| crystal | space group | case | functional | remark | ω_max(Γ) [cm-1] | observed |
|---|---|---|---|---|---|---|
| Mg8 S1 Se1 Te6 | Pm | - | PBEsol | without LO-TO splitting | 315 | - |
| Zr2Ti3VO2 | Imm2 | -3.6% uniaxial strain along [010] | r2SCAN | without LO-TO splitting | 551 | - |
| Hf2 O8 Ti1 Zr1 | Immm | - | PBEsol | without LO-TO splitting | 788 | - |
| MgZn3Se4 | P3m1 | - | PBEsol | without LO-TO splitting | 316 | - |
| Al1 B2 | P6/mmm | +2.4% uniaxial strain along [11-20], other dimensions held | LDA | doubtful; without LO-TO splitting | 974 | unstrained Al1 B2 (hexagonal Al1 B2-type, P6/mmm): highest zone-centre phonon 980 cm⁻¹ (Raman scattering) |
| Ag1 Ge2 La2 Zn1 | P-6m2 | - | MACE-MPA-0 (machine-learned potential) | without LO-TO splitting | 195 | - |
| Zr2S | P-3m1 | - | PET-OMAD-S (machine-learned potential) | without LO-TO splitting | 370 | - |
| Ag2ZnSnS4 | I-42m | - | PET-OMAD-S (machine-learned potential) | without LO-TO splitting | 330 | - |
| La2 Te1 Tl1 | Cmcm | - | r2SCAN | without LO-TO splitting | 142 | - |
| IrPtCuAl | Pmmm | - | r2SCAN | without LO-TO splitting | 298 | - |
| S2 Sn1 Te2 Zr1 | P3m1 | +1.5% uniaxial strain along [11-20], other dimensions held | r²SCAN+D3(BJ) | without LO-TO splitting | 298 | - |
| Al1 Cu2 In1 Se2 Te2 | P1 | - | r2SCAN | without LO-TO splitting | 334 | - |
| Ge1 Mg2 O4 | Imma | on the lattice of Mg2SiO4 | rigid-ion Morse (force field) | without LO-TO splitting | 953 | unstrained Ge1 Mg2 O4 (Fd-3m): highest zone-centre phonon 777 cm⁻¹ (powder, Raman) |
| Cd3 Hg2 Se2 Te3 | R3m | - | Stillinger-Weber (force field) | without LO-TO splitting | 239 | - |
| Mg3Hg4S5Se2 | R3m | - | PBEsol | without LO-TO splitting | 366 | - |
| Ag5 Sn1 | R32 | - | PET-MAD-S 1.6 (machine-learned potential) | without LO-TO splitting | 156 | - |
| Al3 P1 Sb2 | I-4m2 | -0.5% biaxial strain in the (110) plane | PBEsol | without LO-TO splitting | 381 | - |
| Hg1 S2 Sn1 | P3m1 | +1% uniaxial strain along [11-20] | PBEsol | doubtful: it relaxed to a cell whose proportions differ from the given one's by over 8%; without LO-TO splitting | 340 | - |
| Li3 P1 S4 | P-43m | - | PET-OMAD-S (machine-learned potential) | without LO-TO splitting | 527 | - |
| ReB2-type RuB2 | - | +1% uniaxial strain along [0001] | PBEsol | without LO-TO splitting | 688 | - |
| Hf1 I6 Li2 | R-3 | - | HSE06+D3 | without LO-TO splitting | 238 | - |
| As4 Pd1 Sr3 | Immm | +2.4% biaxial strain in the (001) plane | r2SCAN | without LO-TO splitting | 221 | - |
| Hg3 La2 Sr1 | P4/mmm | - | r2SCAN | without LO-TO splitting | 105 | - |
| B2 AuMg | - | - | EAM (force field) | without LO-TO splitting | 255 | - |
| F6 Ge1 Li1 Rb1 | P312 | - | r2SCAN | without LO-TO splitting | 612 | - |
| Al3 Co1 | Cmcm | - | SevenNet-0 (machine-learned potential) | without LO-TO splitting | 365 | - |
| Al1 In2 N1 P2 | P3m1 | - | r2SCAN | without LO-TO splitting | 691 | - |
| Cr1 Ir1 | Pmma | - | HSE06 | without LO-TO splitting | 282 | - |
| Al1 As3 Ga3 P1 | Amm2 | - | PET-OMAD-S+D3(BJ) (machine-learned potential) | without LO-TO splitting | 380 | - |
| Al1 Ga1 In4 N6 | Pm | +1% uniaxial strain along [100] | PET-OMat-S (machine-learned potential) | without LO-TO splitting | 645 | - |
| Cl4 In2 Se1 | I4/mmm | - | rev-vdW-DF2 | without LO-TO splitting | 247 | - |
| Cd1 Mg1 Te4 Zn2 | Pm | - | PET-MAD-S 1.6 (machine-learned potential) | without LO-TO splitting | 264 | - |